Crystal & Symmetry & System & Method & Remark & Result & measured \\
\hline
AlHfZn & I4mm, No. 107 & fixed MgHfZn cell & r2SCAN & - & electronic DOS in a window of about ±0.2 eV centered on the Fermi energy 0.516 states/eV per atom; mean magnitude of the group velocity on the Fermi surface 5.450 10⁵ m/s; direction-averaged ω$_{p}$ 4.992 eV; basal-plane Drude plasma energy ħω_p 5.212 eV; ħω_p,c 4.519 eV; direction-averaged ρλ 12.21 10⁻¹⁶ Ω m² & - \\
GeHgIn$_{2}$Sr & I4mm, No. 107 & - & HSE06 & - & mean atomic volume 27 Å^3/atom & - \\
L10 PdZn & P4/mmm & - & HSE06 & doubtful: it includes the strain energy of another functional's geometry & formation energy from the elements -0.7 eV atom⁻¹ & - \\
Ge$_{2}$NbO$_{8}$Sc & I$\bar{4}$, No. 82 & - & r2SCAN & doubtful & conduction-band effective mass 6.00 m₀ & - \\
ordered GeS$_{0.2}$Se$_{0.2}$Te$_{0.6}$ & #8 & - & HISS+SOC & - & calculated band-gap energy 0.6 eV & - \\
CoMnNiPt & Pmmm, No. 47 & -1.5% isotropic strain within the (001) plane & PBEsol & without LO-TO splitting & highest optical phonon frequency at Γ 283 cm-1 & - \\
CuAcSO$_6$ & #149 & - & PBEsol & - & formation energy from the elements -1.6 eV atom⁻¹ & - \\
B$_{4}$HfTa & P6/mmm, No. 191 & - & HSE06 & - & electronic DOS in a window of about ±0.2 eV centered on the Fermi energy 0.177 states/eV per atom & - \\
orthorhombic lanthanum scandate & - & +1.6% biaxial (001) strain at constant perpendicular cell length & r2SCAN & - & frequency of the lowest Γ-point optical mode (negative values denote imaginary frequencies) 88.02 cm-1; average high-frequency dielectric constant 4.608; long-wavelength refractive index n$_{∞}$ averaged over polarisation directions 2.147 & LaScO3 (Pnma): refractive index = 2.15 (film, ellipsometry at 400 nm) \\
AgAlSnTe4 & I-4 & - & r2SCAN+D3(BJ)-ATM+SOC & - & mean atomic volume 33 Å^3/atom & - \\
BaCrO$_{6}$SrTa & F$\bar{4}$3m, No. 216 & under 4 GPa & HSE06 & not the ground state & mean atomic volume 12 Å^3/atom & - \\
ordered AlP$_{0.8}$Sb$_{0.2}$ & Imm2, No. 44 & - & SG4 & - & formation energy from the elements -0.4 eV atom⁻¹ & - \\
AlCuSTe & I2$_{1}$2$_{1}$2$_{1}$, No. 24 & - & PET-OMat-S (machine-learned potential) & - & mean atomic volume 23 Å^3/atom & - \\
thortveitite-type indium disilicate & - & uniaxial [001] strain of +1% & DD-PBE0 & - & calculated minimum direct band gap 6.191 eV & - \\
CaGa$_{2}$Rh$_{3}$ & P6/mmm, No. 191 & fixed LaRh$_{3}$Ga$_{2}$ cell & HSE06 & doubtful & electronic DOS in a window of about ±0.2 eV centered on the Fermi energy 0.337 states/eV per atom & - \\
AsCo$_{4}$La$_{2}$Sb$_{3}$ & Amm2, No. 38 & - & r2SCAN & - & mass density 8.054 g/cm3; mean nearest-neighbour (NN) spacing 2.574 angstrom; cell length a 6.100 angstrom; lattice parameter b 6.093 angstrom; c lattice constant 10.58 angstrom; average distance d$_{avg}$ from As to the 4 nearest atoms 2.317 angstrom & - \\
AgKMgS$_{2}$ & P2/c, No. 13 & - & PBEsol & - & bulk elastic modulus 20 GPa & - \\
MnPd$_{5}$ & P4/mmm, No. 123 & - & MACE-MPA-0 (machine-learned potential) & not the ground state & VRH shear modulus G 49.73 GPa; VRH Young's modulus 133.7 GPa; c$_{11}$ 214.0 GPa; c$_{12}$ 78.53 GPa; c$_{13}$ 132.6 GPa; c$_{33}$ 172.8 GPa & - \\
CaLa & P-3m1 & - & HSE06 & - & formation energy from the elements 0.0 eV atom⁻¹ & - \\
ordered Hf$_{0.5}$Ti$_{0.5}$Se$_{2}$ & C2/c, No. 15 & - & optB88-vdW & - & electronic DOS in a window of about ±0.4 eV centered on the Fermi energy 0.295 states/eV per atom & - \\
Pt5Au & P4/mmm & - & PET-OMat-S (machine-learned potential) & - & mean atomic volume 16 Å^3/atom & - \\
ordered BaSe$_{0.5}$Te$_{0.5}$ & P4/mmm, No. 123 & - & HSE06 & - & mean atomic volume 40 Å^3/atom & - \\
MgPb$_{2}$SSnTe$_{3}$ & Pm, No. 6 & - & PET-OMat-S (machine-learned potential) & - & VRH shear modulus G 15.52 GPa; VRH Young's modulus 38.72 GPa; maximum phonon frequency at Γ (simulation cell) 257.7 cm-1; VRH Poisson's ratio 0.247; polycrystalline longitudinal elastic wave velocity v$_{l}$ 2.696 km s⁻¹; transverse wave speed c$_{T}$ in a polycrystalline solid 1.562 km s⁻¹ & - \\
HgPb$_{3}$S$_{4}$ & P4/mmm, No. 123 & - & r2SCAN+SOC & - & formation energy from the elements -0.4 eV atom⁻¹ & - \\